PBE+D3(BJ) predicts that KLiHI in P4mm, tetragonal ((100) biaxial strain, ε = +3%) has a volume per atom of 27.6 Å³/atom.
PET-OMat-S (machine-learned potential) gives the Co-Cu compound CoCu in R-3m, rhombohedral a volume per atom of 11.3 Å³/atom.
MACE-MPA-0 (machine-learned potential) gives ordered NiGe0.25Si0.75 in R3, rhombohedral a volume per atom of 11.7 Å³/atom.
PET-OMat-S (machine-learned potential) predicts that ordered AlP0.5As0.25Sb0.25 in Pmm2, orthorhombic has a volume per atom of 23.6 Å³/atom.
PBEsol gives Rb2PdF6 (rubidium palladium fluoride) in Fm-3m, cubic a volume per atom of 17.4 Å³/atom. In experiments on it, the volume is 17.48 Å³/atom (diffraction).
GFN1-xTB (tight binding) gives zinc-blende aluminium arsenide ((001) biaxial strain, ε = -1.5%) a volume per atom of 21.4 Å³/atom. Measurements on unstrained AlAs (F-43m) find a volume of 22.67 Å³/atom (diffraction).
PET-OMat-S (machine-learned potential) gives copper silver sulfide (AgCuS) in Cmcm, orthorhombic ((001) biaxial strain, ε = +1.5%) a volume per atom of 19.2 Å³/atom. In the lab, unstrained AgCuS (Cmcm) shows a volume of 18.00 Å³/atom (diffraction).
WC predicts that Sr2ZrSnO6 (strontium zirconium tin oxide) in P4/mmm, tetragonal has a volume per atom of 13.9 Å³/atom.
AM05 gives BiRuFe2O6 in R3 a volume per atom of 11.4 Å³/atom.
PET-OMat-S+D3(BJ) (machine-learned potential) gives ordered Sc0.4In0.4Al0.2N in Cm, monoclinic a volume per atom of 11.2 Å³/atom.
WC gives lanthanum copper oxysulfide (LaCuOS) in P4/nmm, tetragonal (+3% [110] uniaxial strain) a volume per atom of 16.6 Å³/atom. Experimentally, unstrained LaCuOS (P4/nmm) has a volume of 17.00 Å³/atom (diffraction).
rigid-ion Morse (force field) gives Mg6ZnO7 (magnesium zinc oxide) in C2/m, monoclinic ((100) biaxial strain, ε = +0.5%) a volume per atom of 9.5 Å³/atom.